First-principles data

[DFT (r2SCAN)] CrGe₃ (Pmma): volume = 20.4 Å³/atom
[DFT (r2SCAN)] Ba3V4Ag3 (P21/m): volume = 27.8 Å³/atom
[DFT (r2SCAN)] Sr₈Mo₆O₂₁ (P1): volume = 13.3 Å³/atom
[r2SCAN+rVV10] Ba₂Al₂Se₅ (C2/c): volume = 30.0 Å³/atom
[DFT (r2SCAN)] SiSe₂ (silicon diselenide) (I4̄2d): volume = 26.5 Å³/atom; vs experiment: SiSe2 (Ibam): volume = 28.25 Å³/atom (diffraction)
[r2SCAN+rVV10] SnBi₂ (R3̄m): volume = 36.0 Å³/atom
[DFT (r2SCAN)] Ti₂AlC MAX phase (P6₃/mmc): volume = 13.9 Å³/atom
[DFT (r2SCAN)] orthorhombic BaCu₂S₂: volume = 19.3 Å³/atom; vs experiment: volume = 19.51 Å³/atom (diffraction)